Computed values

At the PET-MAD-S 1.6+D3(BJ) (machine-learned potential) level, the strontium calcium bismuth bromide SrCaBiBr (space group R3m, no. 160) shows a modulus of rigidity (Hill average) of 14.50 GPa, an isotropic Young's modulus in the Voigt–Reuss–Hill (VRH) scheme of 36.47 GPa, an elastic constant C11 of 45.14 GPa, an elastic constant C12 of 18.14 GPa, an elastic constant C13 of 14.91 GPa and an elastic constant C33 of 40.34 GPa. At the PET-OMat-S (machine-learned potential) level, Ti4WCu3 (space group P4/mmm) shows a modulus of rigidity (Hill average) of 40.09 GPa, an isotropic Young's modulus in the Voigt–Reuss–Hill (VRH) scheme of 109.0 GPa, an elastic constant C11 of 171.1 GPa, an elastic constant C12 of 129.4 GPa, an elastic constant C13 of 108.6 GPa and an elastic constant C33 of 144.9 GPa. At the MACE-MPA-0 (machine-learned potential) level, B7N5As2 (space group I-4m2, no. 119) (remark: doubtful: it relaxed to a cell whose proportions differ from the given one's by over 8%) shows a modulus of rigidity (Hill average) of 183.5 GPa, an isotropic Young's modulus in the Voigt–Reuss–Hill (VRH) scheme of 451.4 GPa, an elastic constant C11 of 471.8 GPa, an elastic constant C12 of 147.6 GPa, an elastic constant C13 of 187.0 GPa and an elastic constant C33 of 531.6 GPa. According to MACE-MPA-0 (machine-learned potential), pyrochlore Lu2Hf2O7 (space group Fd-3m) has a modulus of rigidity (Hill average) of 104.7 GPa, an isotropic Young's modulus in the Voigt–Reuss–Hill (VRH) scheme of 266.0 GPa, an elastic constant C11 of 359.1 GPa, an elastic constant C12 of 110.5 GPa, an elastic constant C44 of 93.29 GPa and a Hill-averaged Poisson ratio of 0.271. At the PET-MAD-S 1.6 (machine-learned potential) level, the scandium gallium aluminum nitride ScGaAl2N4 (space group Pm, no. 6) shows a modulus of rigidity (Hill average) of 88.29 GPa, an isotropic Young's modulus in the Voigt–Reuss–Hill (VRH) scheme of 227.7 GPa, a Hill-averaged Poisson ratio of 0.289, a polycrystalline longitudinal sound velocity of 8.599 km s⁻¹, a polycrystalline transverse sound velocity of 4.682 km s⁻¹ and a Debye temperature (elastic) of 687.3 K. In the lab, BAs (F-43m) shows a shear modulus of 128 GPa (zincblende, single crystal, averaged), a Young's modulus of 388 GPa (cubic, single crystal), a C11 of 291 GPa (single crystal, 295 K, picosecond interferometry), a C12 of 79.5 GPa (cubic, single crystal, 298 K) and a C44 of 149 GPa (cubic, single crystal, 298 K). At the DFT (PBEsol) level, cubic boron arsenide (space group F-43m, no. 216) shows a modulus of rigidity (Hill average) of 127.8 GPa, an isotropic Young's modulus in the Voigt–Reuss–Hill (VRH) scheme of 294.3 GPa, an elastic constant C11 of 276.6 GPa, an elastic constant C12 of 72.90 GPa, an elastic constant C44 of 148.7 GPa and a Γ-point frequency of the computational cell's topmost phonon branch of 728.5 cm^-1. According to MACE-MPA-0 (machine-learned potential), the V-Ru-Ir-Pt compound VRuIrPt (space group Pmmm, no. 47) has a modulus of rigidity (Hill average) of 180.1 GPa, an isotropic Young's modulus in the Voigt–Reuss–Hill (VRH) scheme of 451.6 GPa, a Hill-averaged Poisson ratio of 0.254, a polycrystalline longitudinal sound velocity of 5.896 km s⁻¹, a polycrystalline transverse sound velocity of 3.386 km s⁻¹ and a Debye temperature (elastic) of 461.8 K. At the rVV10 level, MgCdAt4 (space group I41/a, no. 88) shows a modulus of rigidity (Hill average) of 5.65 GPa, an isotropic Young's modulus in the Voigt–Reuss–Hill (VRH) scheme of 15.16 GPa, a Γ-point frequency of the computational cell's topmost phonon branch of 260.9 cm^-1, a mixing energy relative to MgAt2 and CdAt2 in the P42/nmc structure of 0.409 meV per atom and a Hill-averaged Poisson ratio of 0.342. At the PET-OMat-S (machine-learned potential) level, Sr4Ir4AlCdSi2 (space group I4mm, no. 107) shows a modulus of rigidity (Hill average) of 32.18 GPa, an isotropic Young's modulus in the Voigt–Reuss–Hill (VRH) scheme of 77.07 GPa, an elastic constant C11 of 138.0 GPa, an elastic constant C12 of 26.96 GPa, an elastic constant C13 of 16.27 GPa and an elastic constant C33 of 44.58 GPa. According to PET-MAD-S 1.6 (machine-learned potential), La2SiO5 (space group I41/amd) has a modulus of rigidity (Hill average) of 47.87 GPa, an isotropic Young's modulus in the Voigt–Reuss–Hill (VRH) scheme of 127.2 GPa, an elastic constant C11 of 216.8 GPa, an elastic constant C12 of 114.9 GPa, an elastic constant C13 of 88.21 GPa and an elastic constant C33 of 140.0 GPa. According to MACE-MPA-0+D3(BJ) (machine-learned potential), Ga2Se2S (space group Cm, no. 8) has a modulus of rigidity (Hill average) of 15.82 GPa, an isotropic Young's modulus in the Voigt–Reuss–Hill (VRH) scheme of 41.78 GPa, a Γ-point frequency of the computational cell's topmost phonon branch of 335.0 cm^-1, a mixing energy relative to Ga2S3 and Ga2Se3 in the Cmc21 structure of 9.157 meV per atom and a Hill-averaged Poisson ratio of 0.321. According to PET-OMAD-S (machine-learned potential), ZrSiP2 (space group Pm, no. 6) has a modulus of rigidity (Hill average) of 76.48 GPa, an isotropic Young's modulus in the Voigt–Reuss–Hill (VRH) scheme of 188.2 GPa, a Hill-averaged Poisson ratio of 0.230, a polycrystalline longitudinal sound velocity of 6.908 km s⁻¹, a polycrystalline transverse sound velocity of 4.089 km s⁻¹ and a Debye temperature (elastic) of 530.2 K. At the PET-OMat-S (machine-learned potential) level, the aluminum indium gallium oxide AlIn2GaO6 (space group P-6m2, no. 187) shows a modulus of rigidity (Hill average) of 80.10 GPa, an isotropic Young's modulus in the Voigt–Reuss–Hill (VRH) scheme of 208.3 GPa, an elastic constant C11 of 268.1 GPa, an elastic constant C12 of 134.0 GPa, an elastic constant C13 of 121.1 GPa and an elastic constant C33 of 274.4 GPa. At the PET-OMAD-S+D3(BJ) (machine-learned potential) level, MgTl2Se4 (space group R-3m) shows a modulus of rigidity (Hill average) of 12.70 GPa, an isotropic Young's modulus in the Voigt–Reuss–Hill (VRH) scheme of 34.42 GPa, an elastic constant C11 of 56.74 GPa, an elastic constant C12 of 40.17 GPa, an elastic constant C13 of 20.46 GPa and an elastic constant C33 of 81.39 GPa. At the PET-OMat-S (machine-learned potential) level, the ruthenium copper platinum oxide Ru2CuPtO8 (space group Immm, no. 71) shows a modulus of rigidity (Hill average) of 82.30 GPa, an isotropic Young's modulus in the Voigt–Reuss–Hill (VRH) scheme of 217.4 GPa, a Hill-averaged Poisson ratio of 0.321, a polycrystalline longitudinal sound velocity of 6.404 km s⁻¹, a polycrystalline transverse sound velocity of 3.289 km s⁻¹ and a Debye temperature (elastic) of 497.6 K. According to PET-OMAD-S (machine-learned potential), the Ir-Ru compound Ir2Ru (space group Immm, no. 71) has a modulus of rigidity (Hill average) of 258.0 GPa, an isotropic Young's modulus in the Voigt–Reuss–Hill (VRH) scheme of 626.1 GPa, a Hill-averaged Poisson ratio of 0.213, a polycrystalline longitudinal sound velocity of 6.032 km s⁻¹, a polycrystalline transverse sound velocity of 3.641 km s⁻¹ and a Debye temperature (elastic) of 499.6 K. At the PET-OMAD-S (machine-learned potential) level, the nickel rhodium silicide NiRhSi4 (space group P4/mmm, no. 123) shows a modulus of rigidity (Hill average) of 54.29 GPa, an isotropic Young's modulus in the Voigt–Reuss–Hill (VRH) scheme of 146.4 GPa, a Γ-point frequency of the computational cell's topmost phonon branch of 420.9 cm^-1, a mixing energy relative to NiSi2 and RhSi2 in the Fm-3m structure of -30.16 meV per atom, a Hill-averaged Poisson ratio of 0.348 and a polycrystalline longitudinal sound velocity of 6.537 km s⁻¹. According to PET-OMat-S (machine-learned potential), MgBe2ZnSe3S (space group Cm) has a modulus of rigidity (Hill average) of 32.26 GPa, an isotropic Young's modulus in the Voigt–Reuss–Hill (VRH) scheme of 82.68 GPa, a Γ-point frequency of the computational cell's topmost phonon branch of 511.0 cm^-1, a mixing energy relative to MgBe2ZnSe4 and MgBe2ZnS4 in the P-42m structure of 7.867 meV per atom, a Hill-averaged Poisson ratio of 0.282 and a polycrystalline longitudinal sound velocity of 5.241 km s⁻¹. At the PET-OMAD-S (machine-learned potential) level, the La-Ag-Sn compound LaAgSn (space group F-43m, no. 216) shows a modulus of rigidity (Hill average) of 16.36 GPa, an isotropic Young's modulus in the Voigt–Reuss–Hill (VRH) scheme of 45.34 GPa, an elastic constant C11 of 96.78 GPa, an elastic constant C12 of 50.65 GPa, an elastic constant C44 of 12.97 GPa and a Hill-averaged Poisson ratio of 0.386. At the MACE-MPA-0 (machine-learned potential) level, the Hf-Ta-Sn compound Hf2TaSn (space group Cmcm, no. 63) shows a modulus of rigidity (Hill average) of 44.69 GPa, an isotropic Young's modulus in the Voigt–Reuss–Hill (VRH) scheme of 121.3 GPa, a Hill-averaged Poisson ratio of 0.357, a polycrystalline longitudinal sound velocity of 3.875 km s⁻¹, a polycrystalline transverse sound velocity of 1.828 km s⁻¹ and a Debye temperature (elastic) of 224.2 K. At the DFT (PBEsol) level, the cesium sodium phosphide CsNa2P (space group R-3m, no. 166) shows a modulus of rigidity (Hill average) of 10.08 GPa, an isotropic Young's modulus in the Voigt–Reuss–Hill (VRH) scheme of 24.45 GPa, an elastic constant C11 of 50.58 GPa, an elastic constant C12 of 12.31 GPa and an elastic constant C13 of 1.36 GPa. At the HISS+SOC level, the cesium potassium lithium chloride CsK2LiCl4 (space group Cmmm, no. 65) shows a modulus of rigidity (Hill average) of 6.94 GPa, an isotropic Young's modulus in the Voigt–Reuss–Hill (VRH) scheme of 18.51 GPa, a Γ-point frequency of the computational cell's topmost phonon branch of 207.6 cm^-1, a Hill-averaged Poisson ratio of 0.334, a polycrystalline longitudinal sound velocity of 3.316 km s⁻¹ and a polycrystalline transverse sound velocity of 1.656 km s⁻¹. At the PET-OMAD-S (machine-learned potential) level, Hf3Bi (space group Pm-3n) shows a modulus of rigidity (Hill average) of 31.81 GPa, an isotropic Young's modulus in the Voigt–Reuss–Hill (VRH) scheme of 86.90 GPa, an elastic constant C11 of 210.2 GPa, an elastic constant C12 of 56.97 GPa, an elastic constant C44 of 15.99 GPa and a Hill-averaged Poisson ratio of 0.366. According to PET-OMat-S+D3(BJ) (machine-learned potential), Cs2KInI4 (space group P2/m) has a modulus of rigidity (Hill average) of 5.17 GPa, an isotropic Young's modulus in the Voigt–Reuss–Hill (VRH) scheme of 13.47 GPa, a Hill-averaged Poisson ratio of 0.304, a polycrystalline longitudinal sound velocity of 2.163 km s⁻¹, a polycrystalline transverse sound velocity of 1.147 km s⁻¹ and a Debye temperature (elastic) of 104.3 K.